[DFT (LDA)] TiSnZrSe6 [Cm], same cell size and shape as TiSnPtSe6: density of states within about 0.2 eV of the Fermi level = 0.256 states/eV per atom
[DFT (PBEsol)] YSc5N6 [P-3m1]: formation energy = -2.03 eV/atom
[DFT (PBE)] Mo3MnC3 [Cmcm]: net magnetic moment = 0.00 μB/atom
[DFT (LDA)] InAlO3 [R-3c]: mean electron effective mass = 0.28 m_e
[MACE-MPA-0 (machine-learned potential)] SnPb3S4 [Pm-3m], same cell size and shape as SnPb3Se4 (remark: without LO-TO splitting): highest zone-center phonon frequency = 101 cm-1
[DFT (PBEsol)] Ba3ZrTi2Se9 [P4mm]: volume = 26.0 Å³/atom
[DFT (r2SCAN)] HfVO4 [P-42_1m]: density of states within about 0.4 eV of the Fermi level = 0.346 states/eV per atom, spin polarisation near the Fermi level = 99.99 %, largest spin moment on one atom = 1.082 μB
[DFT (PBEsol)] Zn3In2GeO8 [Cm]: mean distance from the Zn site to its first shell of neighbours = 2.007 Å
[DFT (r2SCAN)] MgBi2SnO6 [Cm], at a pressure of 7.5 GPa: computed band gap = 3.06 eV
[GFN1-xTB (tight binding)] GeSi3C3Sn [P3m1]: volume = 14.2 Å³/atom
[rSCAN] Tl2CO3 [P6_3/mcm]: mean electron effective mass = 0.36 m_e
[GFN1-xTB (tight binding)] CuCl [P6_3mc], same cell size and shape as CuBr: shear modulus (Hill average) = 16.58 GPa, Young's modulus (Hill average) = 41.44 GPa, elastic constant C11 = 51.26 GPa, elastic constant C12 = 17.65 GPa, elastic constant C13 = 13.39 GPa; vs lab value: unstrained CuCl (F-43m): Young's modulus 24.8 GPa; unstrained CuCl (zincblende, F-43m): shear modulus 8.78 GPa (Hill average from single-crystal stiffnesses, ultrasonic pulse)
[DFT (PBE)] Li6WO6 [R-3]: lattice constant a = 5.742 Å, lattice constant c = 13.70 Å, density = 4.093 g/cm³, mean distance to the nearest neighbour = 1.920 Å
[DFT (PBE)] W [I4/mmm]: volume = 16.5 Å³/atom; vs lab value: W (Im-3m): volume 15.85 Å³/atom (diffraction)
[r2SCAN+D3(BJ)] In6Ga2Te3Se5 [Pm]: computed smallest direct gap = 0.575 eV
[DFT (LDA)] Cd3Y2Al3 [P-6m2], same cell size and shape as Cd3Y2In3: density of states within about 0.2 eV of the Fermi level = 0.597 states/eV per atom
[DFT (PBEsol)] Cd3Ag2Cu7 [P-4m2], same cell size and shape as Au3Ag2Cu7: mean distance to the nearest neighbour = 2.633 Å, mean distance from the Cd site to its 12 nearest neighbours = 2.685 Å
[DFT (PBE)] Ag5PdSn2 [Pmm2]: formation energy = -0.10 eV/atom
[DFT (PBEsol)] Pb3SnZr2O9 [Cmmm], at a pressure of 12 GPa: hole mass (harmonic mean over directions) = 0.551 m_e
[HSEsol] LaY2ScO6 [P3m1]: computed smallest direct gap = 5.278 eV
[DFT (PBEsol)] WTeMoO9 [P3m1], +1.5% shear, axes [0001] and [1-100]: computed smallest direct gap = 1.615 eV
[DFT (PBEsol)] SiGe3 [P3m1]: volume = 22.0 Å³/atom
[DFT (r2SCAN)] CuBiO2 [Immm]: mean electron effective mass = 0.38 m_e
[MACE-MPA-0 (machine-learned potential)] Ag3BrI2 [P-3m1]: volume = 27.8 Å³/atom
[DFT (PBEsol)] SnO2 [P3_121]: volume = 16.5 Å³/atom; vs lab value: SnO2 (P42/mnm): volume 11.92 Å³/atom (diffraction)
[GW (G0W0@PBE)] Ge3SiO8 [C2]: computed smallest direct gap = 6.734 eV
[DFT (PBEsol)] CaIn2Si2 [P4mm], ε_biax = +2% in the (001) plane: strain normal to the (001) plane = -1.239 %
[HSE06+D3(BJ)] alpha-KHF2 [I4/mcm], under uniaxial strain of -0.75% in the [110] direction: computed smallest direct gap = 9.365 eV
[GFN1-xTB (tight binding)] GeSiC2 [P3m1], ε_biax = +1% in the (0001) plane: energy relative to the unstrained cell = 3.176 meV/atom, mean in-plane stress, positive in tension = 4.266 GPa
[PET-OMAD-S+D3(BJ) (machine-learned potential)] Al4S3Se3 [P2/m]: volume = 18.7 Å³/atom
[SevenNet-l3i5 (machine-learned potential)] Ge7C [P-43m] (remark: without LO-TO splitting): highest zone-center phonon frequency = 504 cm-1
[PBE+U] Eu4Co3Ga16 [P4/mmm]: formation energy = -0.36 eV/atom